At the r2SCAN+U level, Fe9MoO16 (P3m1, no. 156) shows a site magnetic moment (max.) of 3.89 μ_B, a magnetization of 0.57 T and an energy advantage of parallel spin alignment over the best alternative arrangement of -161.4 meV per magnetic atom.

At the r2SCAN+rVV10 level, CoAlSb2Se6 (P2_1/m, no. 11) shows an atomic volume of 22.7 Å^3/atom.

According to GGA-PBE, V3CO3 (Pm-3m, no. 221) has a density of 5.34 g/cc, an energy above the lowest-energy combination of other phases of 143 meV per atom, a cohesive energy per atom of 6.40 eV/atom and an electronic density of states at the Fermi level N(EF) of 0.78 per eV per atom.

At the r2SCAN meta-GGA level, NbFeB (P-62m, no. 189) shows a net magnetization μ₀M with unconstrained spin directions of 0.00 T and an EFM − E_min (minimum over collinear and non-collinear orders) of 148 meV per magnetic atom.

According to r2SCAN+rVV10, sodium azide (NaN3) (I4/mcm, no. 140) has a density of 2.23 g/cc, an energy above the lowest-energy combination of other phases of 12 meV per atom and a cohesive energy per atom of 4.04 eV/atom. In experiments on NaN3 (R-3m), the density is 1.8 g/cm³.

According to r2SCAN+rVV10, K2Mg(CO3)2 (P63mc) has a density of 2.76 g/cc, an energy above the lowest-energy combination of other phases of 25 meV per atom and a cohesive energy per atom of 5.37 eV/atom. When K2Mg(CO3)2 (R-3m) is measured, the density is 2.671 g/cm³ (single crystal).

At the r2SCAN+rVV10 level, TlAlCl4 (I41/a) shows a density of 3.65 g/cc and a cohesive energy per atom of 3.58 eV/atom.

At the r2SCAN+rVV10 level, NaLaBe4N4 (I4/mcm, no. 140) shows a formation energy of -1.19 eV/atom.

At the r2SCAN+U level, ramsdellite MnO2 (Pnma) shows a ΔV/V0 on Li insertion of 14.7 %, an average lithium insertion voltage of 3.27 V, an average binding energy of interstitial Li of 3.27 eV/atom, an incorporated Li content x (atoms/f.u.) of 0.5 and a ΔE vs. competing phases (Li-filled host) of 35 meV per atom.

According to r2SCAN meta-GGA, La2MgGeO6 (R-3, no. 148) has a formation energy of -3.12 eV/atom.

According to r2SCAN+U, Na5Ni2O7 (C2/m) (remark: the magnetic order is undecided) has a net magnetization of 0.07 μB/atom.

At the GGA-PBE level, V3Ga2B4 (P-6m2) shows an atomic volume of 10.8 Å^3/atom.

According to HSE06 hybrid DFT, chalcopyrite GaAlAs2 has a formation energy of -0.53 eV/atom.

According to r2SCAN+U, NiMnO2(OH)2 (P2_1, no. 4) has an atomic volume of 7.7 Å^3/atom.

According to r2SCAN meta-GGA, Ba3Er4O9 (P3, no. 143) has a formation energy of -3.44 eV/atom.

According to r2SCAN meta-GGA, Lu2Hf4O11 (Cm, no. 8) has a density of 10.19 g/cc, an energy above the lowest-energy combination of other phases of 34 meV per atom and a cohesive energy per atom of 7.64 eV/atom.

At the r2SCAN+rVV10 level, simple cubic arsenic shows an atomic volume of 19.6 Å^3/atom. In experiments on As (R-3m), the volume is 21.53 Å³/atom (diffraction).

According to r2SCAN meta-GGA, MnSn4Te5 (Pmn21) has a density of 5.86 g/cc, an energy above the lowest-energy combination of other phases of 10 meV per atom and a cohesive energy per atom of 3.08 eV/atom.

According to r2SCAN meta-GGA, ThVN3 (R3c, no. 161) has a density of 9.07 g/cc, an energy above the lowest-energy combination of other phases of 5 meV per atom and a cohesive energy per atom of 6.48 eV/atom.

According to r2SCAN meta-GGA, Be9B40 (P1) has a density of 2.36 g/cc, an energy above the lowest-energy combination of other phases of 39 meV per atom and a cohesive energy per atom of 5.81 eV/atom.

At the r2SCAN+U level, Mg2MnWO6 (Pc, no. 7) shows a formation energy of -2.53 eV/atom.

According to r2SCAN+U, Mn2UO6 (C2/m, no. 12) has an atomic volume of 11.7 Å^3/atom.

According to HSE06 hybrid DFT, K2LiPS4 (P-42m, no. 111) has an atomic volume of 44.0 Å^3/atom.

At the HSE06 hybrid DFT level, antiferroelectric NaCN (Pmmn) shows a calculated energy gap of 6.85 eV.